Calculated properties

When the (0001) face of Cu2 Sn3 [R-3c, No. 167] (5.2 Å thick film) is calculated with DFT-LDA, the theoretical E_gap is 0.00 eV.
When Ir3 Mn1 [Pm-3m, No. 221] is calculated with DFT-LDA, the theoretical E_gap is 0.00 eV.
In experiments on K1 La1 S2 (R-3m), the band gap is 3.82 eV (doped, band edge in photoluminescence excitation). We ran HISS+SOC on the (11-20) face of K1 La1 S2 [R-3m, No. 166] (12.7 Å thick film) and found that its theoretical E_gap is 3.62 eV.
We ran HSE on the (110) face of Cu1 Fe2 Ni3 [P4/mmm, No. 123] (10.5 Å thick film) and found that its theoretical E_gap is 0.00 eV.
When Ca6 Hf1 Se8 [Fm-3m, No. 225] is calculated with GGA-PBEsol, the theoretical E_gap is 1.72 eV.
When the (10-10) face of Ag3 Al6 Zn1 [P-3m1, No. 164] (5.1 Å thick film) is calculated with GGA-PBEsol, the theoretical E_gap is 0.00 eV.
When Pb4SSeTe2 [P4mm] is calculated with DFT-LDA, the theoretical E_gap is 0.23 eV.
We ran HSE12s on the (100) face of Mg3 S2 Se1 [Immm, No. 71] (9.3 Å thick film) and found that its theoretical E_gap is 2.13 eV.
In experiments on B1 Co1 (Pnma), the band gap is 0 eV (a metal, no gap). We ran SCAN on B1 Co1 [Cmcm, No. 63] and found that its theoretical E_gap is 0.00 eV.
When the (010) face of Cr5 V1 [Cmmm, No. 65] (6.0 Å thick film) is calculated with HSE, the theoretical E_gap is 0.00 eV.
When Bi5SbS2Te7 [Cm] is calculated with HSE06+D3(BJ), the theoretical E_gap is 0.97 eV.
We ran HSE on Cr1 In2 O6 [I-42m, No. 121] and found that its theoretical E_gap is 3.08 eV.
When the (0001) face of Co2 Si3 [P-3m1, No. 164] (9.3 Å thick film) is calculated with PBEsol+SOC, the theoretical E_gap is 0.00 eV.
When an atomically thin sheet of ordered Hf0.4Zr0.4Ti0.2Se2 [Cm, No. 8] (N = 2 layers) is calculated with HSE06+D3, the theoretical E_gap is 0.87 eV.
We ran DFT-LDA on the (010) face of Fe1 P1 Re1 [Pnma, No. 62] (5.6 Å thick film) and found that its theoretical E_gap is 0.00 eV.
We ran HISS on the (10-11) surface of Nb4Rh [R-3m] (11.4 Å film) and found that its theoretical E_gap is 0.00 eV.
We ran DFT-LDA on the (100) face of Ba2 O1 P2 Sr2 [I4/mmm, No. 139] (12.1 Å thick film) and found that its theoretical E_gap is 0.00 eV.
When the (110) face of ordered Cs0.5Rb0.5Au [Amm2, No. 38] (12.1 Å thick film) is calculated with HSE, the theoretical E_gap is 0.92 eV.
We ran HSE on CaNbBi2O8 [Cmmm] and found that its theoretical E_gap is 0.00 eV.
We ran HSE on the (101) face of Au5 Cu4 Mg1 [P4/mmm, No. 123] (12.4 Å thick film) and found that its theoretical E_gap is 0.00 eV.
When the (100) face of Ge1 Ni1 Ru1 Si1 [P21, No. 4] (4.6 Å thick film) is calculated with r²SCAN, the theoretical E_gap is 0.00 eV.
We ran r²SCAN on the (11-20) surface of BaIrPtO6 [P312] (7.9 Å film) and found that its theoretical E_gap is 0.61 eV.
When Co1 F6 Mg1 Na2 [R3, No. 146] is calculated with rVV10+U, the theoretical E_gap is 4.79 eV.
When the (10-10) face of N1 Zr2 [P-3m1, No. 164] (14.1 Å thick film) is calculated with DFT-LDA, the theoretical E_gap is 0.00 eV.